According to rVV10, a neutral missing Se atom (v_Se) (site 2 of 5) in In7GaTe3Se5 (#156) (48-atom supercell, elemental reference states) has a ΔEf of 2.3 eV.

According to DFT-PBEsol, Rb2VSe5 (#5) (remark: not the ground state) has a formation energy of -0.7 eV per atom.

According to DFT-PBEsol, a (100)-oriented slab of HgTlCl (ca. 9 Å thick, in the ordered crystal's own setting, outermost Cl sites occupied by I) has an electron affinity of 4.1 eV.

At the MACE-MPA-0 (machine-learned potential) level, Fe2PdNi (#139) shows an atomic volume of 13 A^3/atom.

According to optB88-vdW, the (100) surface of BaIr2Sn2 (I4/mmm) (6.7 Å film) has a DOS near EF (about ±0.2 eV) of 0.563 states/eV per atom.

At the ωB97X level, a Pd-on-Si substitution (Pd_Si) in FeSi-type RuSi (6.25% Pd doping) (remark: doubtful) shows a computed largest gap near EF of 3.724 eV and a computed HOMO-LUMO gap of 3.724 eV. Measurements on undoped RuSi (P213) find a band gap of 0.26 eV (electrical transport).

According to MGGAC, Hf3IrAl3Si2 (P-62m) has a computed electronic band gap of 0.0 eV.

At the DFT-PBEsol level, MgYSc4Se8 (#160) shows a DOS near EF (about ±0.4 eV) of 0.485 states/eV per atom.

At the DFT-r2SCAN level, In substituting for Hg (site 1 of 2) in MgCd3Hg2Te6 (P1) (1 in 4) shows a lattice parameter a of 4.661 Å, a b of 8.080 Å, a lattice parameter c of 12.27 Å, an average distance from the impurity site to the 4 nearest atoms of 2.885 Å and a ΔV_atom/V_atom of 1.552 %.

At the WC level, MgPd2Sb (Fm-3m) shows a computed electronic band gap of 0.0 eV.

According to r2SCAN+SOC, the (11-20) surface of CuInSn (R-3m) (6.7 Å film) (remark: doubtful: it includes the strain energy of another functional's geometry) has a surface energy of 0.7 J m⁻².

At the HSEsol level, a sheet of ZrTiSe2Te2 (remark: doubtful) shows a workfunction of 5.2 eV.